r2SCAN gives Pt2Pb5 (R-3m) a cell parameter a of 4.742 Å, a c-axis lattice parameter of 29.09 Å, a theoretical density of 12.54 g/cc and an average nearest-neighbor distance ⟨d_NN⟩ of 2.916 Å.
r2SCAN+SOC gives Li2CaY3S6 (C2/m) a calculated band-gap energy of 0.00 eV.
PBEsol predicts that Co2PtNi2Al3 (Pmm2) has a DOS near E_F (about ±0.2 eV) of 0.596 states/eV per atom.
rVV10 gives C5H5NO3 (Pnma) (at a pressure of 1 GPa) (remark: without LO-TO splitting) a maximum zone-center phonon frequency (no LO-TO splitting) of 3138 cm^-1.
PET-OMat-S (machine-learned potential) gives ZrCo6Ge4Si2 (P-6m2) ((0001) in-plane biaxial strain of +3%) a mean atomic volume of 13.5 Å³/atom.
PBEsol gives Zn4TeSSe2 (Cm) (+1.2% uniaxial strain along [010]) a strain energy E_s of 0.605 meV atom⁻¹ and a uniaxial stress (tension positive) of 0.952 GPa.
r2SCAN gives Hf4InGa (Cmmm) a formation energy of -0.27 eV per atom.
r2SCAN gives FeMn3Pt3 (P1) (remark: doubtful: it includes the strain energy of another functional's geometry) a formation energy of -0.30 eV per atom.
HSE06 gives LaB6 (Pm-3m) a mean atomic volume of 10.1 Å³/atom. In the lab, it shows a volume of 10.26 Å³/atom (diffraction).
HSE06 gives BeMg2SeTe2 (Imm2) a calculated band-gap energy of 2.51 eV.
PBEsol+SOC gives ScAgOSe (P4/nmm) an electron effective mass m* of 0.22 m₀.
LAK predicts that SrPbO3 (R-3c) has a mean atomic volume of 15.3 Å³/atom. In the lab, SrPbO3 (Pnma) shows a volume of 14.54 Å³/atom (diffraction).
r2SCAN gives Hf4WMn5 (P4/mmm) a net magnetization of 0.25 μB/atom.
r2SCAN predicts that RbClF6 (R-3m) has a formation energy of -1.28 eV per atom.
LDA (VWN) gives TaCu6Al5 (Cmmm) a calculated band-gap energy of 0.00 eV.
rMS-RPBEl predicts that TaAsS (P4/nmm) (remark: doubtful: it includes the strain energy of another functional's geometry) has a formation energy of -0.15 eV per atom.